First-principles data

| Compound | Space group | System | Theory | Result |
|---|---|---|---|---|
| MgP₂ | P4₁2₁2 | pH: 7 | a Pourbaix diagram (r2SCAN, with tabulated energies of ions and oxides) | driving force to decompose in water at pH 7 and 1.23 V 7.59 eV per atom; share of its atoms other than O and H that dissolve or leave as gas at pH 7 and 1.23 V 100 %; volume of the solids with oxygen that it turns into at pH 7 and 1.23 V, over its own 0.0 |
| Pd6Te | R-3m | - | r2SCAN | energy of formation -0.14 eV per atom |
| CdAg₂GeS₄ | Pc | - | NEVPT2 | energy of Co²⁺'s ⁴T1(F) band 0.8 eV; energy of Co²⁺'s ⁴T1(P) band 2.35 eV |
| AlPtTa | F-43m | - | r2SCAN | energy of formation -0.78 eV per atom |